We ran LDA on TaNbN2 (P-6m2) (+3% uniaxial strain along [11-20]) and found that its lattice constant c is 5.679 Å, its density is 11.74 g/cm³, its mean distance to the nearest neighbour is 2.195 Å, its shortest distance from Nb to its first shell of neighbours is 2.202 Å, its longest distance from Nb to its first shell of neighbours is 2.230 Å and its mean transverse strain is -0.668 %. When sodium indium double tungstate (P2) (at the lattice parameters of CuInW₂O₈) is calculated with PBEsol (remark: doubtful), the hole mass (harmonic mean over directions) is 2.529 m_e. When Sr2GaTaO6 (I4/m) (-1% uniaxial strain along [001]) is calculated with PBEsol, the energy relative to the unstrained cell is 0.873 meV/atom and the uniaxial stress, positive in tension is -2.205 GPa. When A7 elemental antimony (uniaxial ε_[11-20] = +1%, ε⊥ = 0) is calculated with PBEsol, the mean distance to the nearest neighbour is 2.922 Å, the shortest distance from Sb to its first shell of neighbours is 2.922 Å and the longest distance from Sb to its first shell of neighbours is 3.306 Å. We ran PBE+D3(BJ) on TaMoS2Te2 (P3m1) (+0.8% biaxial strain in the (0001) plane) and found that its strain normal to the (0001) plane is -0.262 %. When Cu₂NiSb (Fm-3m) is calculated with optB88-vdW, the density of states within about 0.2 eV of the Fermi level is 0.386 states/eV per atom and the mean Fermi velocity is 6.037 10⁵ m/s. We ran PBE+D3(BJ) on Ga4Se3S (P3m1) and found that its volume is 24 Å³/atom. We ran PBE+U on CoF2 (P42/mnm) (-4.5% biaxial strain in the (001) plane, other dimensions held) and found that its largest spin moment on one atom is 2.670 μB. When unstrained CoF2 (rutile, P42/mnm) is measured, the ordered moment is 2.57 μB (powder, for Co, neutron diffraction).